Simulation summary

Within vdW-DF2, mercury indium sulfide (Hg3In2S6) (P3m1) (+1% uniaxial strain parallel to [11-20]) is found to have a volume of 28.6 Å^3/atom.
Within r2SCAN+D3(BJ)-ATM+SOC, indium gallium aluminum nitride (InGaAl2N4) (P-6m2) (pressure: 6 GPa) is found to have a volume of 11.1 Å^3/atom.
Within PBE+D3(BJ), cadmium chloride (P6_3mc) is found to have a volume of 25.0 Å^3/atom. As measured, CdCl2 (R-3m) has a volume of 24.94 Å³/atom (diffraction).
Within PBE, SiNb2N3 (P-3m1) is found to have a volume of 9.8 Å^3/atom.
Sn2N2S (P6_3/mmc) was studied in PBEsol (remark: doubtful), where its volume equals 14.9 Å^3/atom.
Within AM05, lanthanum yttrium lutetium oxide (La2YLuO6) (P3m1) is found to have a volume of 14.4 Å^3/atom.
strontium niobium carbide (SrNb2C2) (P2/m) was studied in PET-OMat-S (machine-learned potential), where its volume equals 17.6 Å^3/atom.
Within MACE-MPA-0 (machine-learned potential), SnGe3Si2N8 (Pm) (+1% biaxial strain parallel to (001)) is found to have a volume of 12.7 Å^3/atom.
V3Pt (Pm-3n) was studied in LDA, where its volume equals 13.1 Å^3/atom. Measurements on it find a volume of 13.89 Å³/atom (diffraction).
zinc metastannate (C2/m) was studied in rigid-ion Morse (force field), where its volume equals 12.1 Å^3/atom.
tantalum tungsten chromium phosphide (TaWCr2P4) (Amm2) was studied in AM05, where its volume equals 13.3 Å^3/atom.
MgZn3O4 (Cc) was studied in r²SCAN, where its volume equals 11.9 Å^3/atom.
Within r²SCAN, Pd2HgAg (C2/m) (-2% biaxial strain in the (010) plane) is found to have a volume of 16.7 Å^3/atom.
PdAl2 intermetallic (Fm-3m) was studied in PET-MAD-S 1.6 (machine-learned potential), where its volume equals 17.3 Å^3/atom.
rhombohedral Al4C3 (R-3m) (+4.5% biaxial strain in the (0001) plane) was studied in PET-MAD-S 1.6+D3(BJ) (machine-learned potential), where its volume equals 12.3 Å^3/atom. In experiments on unstrained Al4C3 (R-3m), the volume is 11.42 Å³/atom (diffraction).
Within PET-MAD-S 1.6 (machine-learned potential), Cd3SeTe2 (P3m1) is found to have a volume of 33.1 Å^3/atom.
GeSi5C6 (P31m) (+0.5% biaxial strain parallel to (10-10)) was studied in LDA, where its volume equals 10.4 Å^3/atom.
GeSiO4 (C2) (+0.8% biaxial strain parallel to (001)) was studied in LDA, where its volume equals 15.2 Å^3/atom.
L12 PdCu3 (+1% biaxial strain parallel to (111)) was studied in r2SCAN+SOC, where its volume equals 12.5 Å^3/atom. In the lab, unstrained PdCu3 (Pm-3m) shows a volume of 12.56 Å³/atom (diffraction).
hafnium titanium niobium nitride (Hf3TiNb2N6) (C2/m) was studied in PBE, where its volume equals 11.1 Å^3/atom.
Within PBEsol, magnesium cadmium zinc oxide (MgCdZnO3) (Cmc2_1) is found to have a volume of 13.1 Å^3/atom.
rock salt lead selenide was studied in PET-MAD-S 1.6 (machine-learned potential), where its volume equals 29.6 Å^3/atom. Experimentally, PbSe (Fm-3m) has a volume of 28.71 Å³/atom (diffraction).
Within PBE, zinc telluride (P6_422) is found to have a volume of 26.6 Å^3/atom. In the lab, ZnTe (F-43m) shows a volume of 28.22 Å³/atom (diffraction).
cobalt nickel boride (CoNi2B3) (C2/m) was studied in PBE, where its volume equals 8.0 Å^3/atom.
GeSi5N8 (I-4) was studied in PET-OMat-S (machine-learned potential), where its volume equals 10.1 Å^3/atom.
ZrTi3Si2Ge2 (Pm) (+0.8% biaxial strain parallel to (010)) was studied in PBE, where its volume equals 16.5 Å^3/atom.
Within PBE, Sn4S7Se (R3m) (+0.75% uniaxial strain parallel to [1-100]) is found to have a volume of 25.0 Å^3/atom.
Within PET-OMat-S (machine-learned potential), tungsten ruthenium phosphide (WRuP2) (Pmn2_1) is found to have a volume of 14.2 Å^3/atom.
CsK2ScV2O8 (P-3m1) (-3% uniaxial strain parallel to [11-20]) was studied in PET-OMat-S+D3(BJ) (machine-learned potential), where its volume equals 16.1 Å^3/atom.
Within LDA, indium gallium aluminum oxide (In2GaAlO4) (P-3m1) is found to have a volume of 11.9 Å^3/atom.
Within LDA, Tl2TeCl6 (Fm-3m) (+2% uniaxial strain parallel to [001]) is found to have a volume of 25.9 Å^3/atom. As measured, unstrained Tl2TeCl6 (Fm-3m) has a volume of 28.68 Å³/atom (diffraction).
Within PBE, hafnium zirconium niobium oxide (HfZr2Nb2O10) (R-3m) (-1% biaxial strain parallel to (0001)) is found to have a volume of 10.8 Å^3/atom.